Simulation summary

cubic tin disulfide in Fd$\bar{3}$m | r2SCAN+rVV10 | volume: 23.2 Å³ per atom
rhombohedral barium zinc oxide (Ba$_3$ZnO$_4$) in R$\bar{3}$c | r2SCAN | formation energy: -2.50 eV per atom
cubic TiW$_2$Re intermetallic in F$\bar{4}$3m, (110) surface | RPBE | adsorption energy of CO by RPBE: -2.18 eV
orthorhombic Sr$_3$Hg$_3$Sn$_2$ intermetallic in Cmcm, compare: mixture | LDA against the same mixture relaxed again | energy in LDA above the mixture of its competing phases: 21 meV per atom
orthorhombic Ga$_7$SbP$_8$Se$_{32}$ in I222, (013) surface | r2SCAN+rVV10 (remark: may be polar) | surface energy: 0.30 J/m²
C14 ScFe$_2$ in P6$_3$/mmc | r2SCAN | volume: 14.6 Å³ per atom; vs experiment: ScFe2 (Fd-3m): volume = 14.53 Å³/atom (diffraction)
cubic scandium molybdenum nitride (Sc$_3$MoN$_4$) in I$\bar{4}$3m, (100) surface | r2SCAN | surface energy: 1.39 J/m²
trigonal NiAuIn$_2$ intermetallic in P$\bar{3}$m1, H interstitial | r2SCAN | binding energy of one added H atom: -0.44 eV | volume that one added H atom takes up: 4.8 Å³ | change of the cell's net moment with one H atom added: 0.00 μB
DyRhO3 in Pnma | the study of doping limits (r2SCAN, against HSE06's band edges) | n-type doping limit below the conduction-band bottom: 0.614 eV | p-type doping limit above the valence-band top: -1.21 eV
Y2Ru2Al in Immm, (013) surface | r2SCAN | surface energy: 1.44 J/m²
orthorhombic zirconium rhodium phosphide (ZrRhP) in Pnma | r2SCAN+rVV10 | density: 8.21 g/cm³ | energy above competing phases: -198 meV/atom | cohesive energy: 6.53 eV/atom | states at Fermi level: 0.08 per eV per atom
TmIrO4 in P21/c | r2SCAN | density: 10.00 g/cm³ | energy above competing phases: 13 meV/atom
monoclinic MgTeO$_4$ in P2/c, element: O, face: (1 1 -1) | r2SCAN | energy of a vacancy of O in a face: 0.43 eV
monoclinic dicalcium ruthenate in P2$_1$/c | r2SCAN | shear modulus: 44 GPa | Young's modulus: 119 GPa
monoclinic titanium zinc oxide (Ti$_4$Zn$_2$O) in C2/m, (20$\bar{3}$) surface | r2SCAN | surface energy: 1.84 J/m²
tetragonal ZrAgIn$_2$ intermetallic in P4/mmm | r2SCAN, at 300 K with vibrations | volume at 300 K with vibrations by r2SCAN: 21.04 Å³ per atom
wurtzite-stannite Cu$_2$HgSiS$_4$ | r2SCAN+rVV10 | magnetic moment: 0.00 μB per atom
orthorhombic yttrium molybdenum nitride (YMoN$_3$) in Pna2$_1$, (111) surface | r2SCAN (remark: may be polar) | surface energy: 1.50 J/m²
rhombohedral NaAsS$_2$ in R$\bar{3}$, (01$\bar{1}$2) surface | r2SCAN | surface energy: 0.18 J/m²
orthorhombic LaSb$_3$O$_9$ in Cmcm | r2SCAN+rVV10 | formation energy: -2.07 eV per atom
cubic Zn$_4$Te$_3$Se in P$\bar{4}$3m, Fe interstitial | r2SCAN+rVV10, against HSE06's band edges | defect's donor level, below the conduction-band bottom: 0.11 eV | defect's deepest level, from the nearer band edge: 0.35 eV
CaB2C2 in I4/mcm | r2SCAN | density-of-states mass of the electrons: 1.05 mₑ | density-of-states mass of the holes: 1.74 mₑ | electrons' least distance to the next band, among the states near their edge: 2.81 eV | electron mass in the lightest direction: 0.59 mₑ | electron mass in the heaviest direction: 0.61 mₑ | distance from the electrons' edge to the other spin's: 0.00 eV
orthorhombic Mg$_2$ZnTeS$_2$ in Cmc2$_1$ | HSE06 | volume: 24.8 Å³ per atom
hexagonal TmHI$_2$ in P6$_3$/mmc | rev-vdW-DF2 | formation energy: -1.20 eV per atom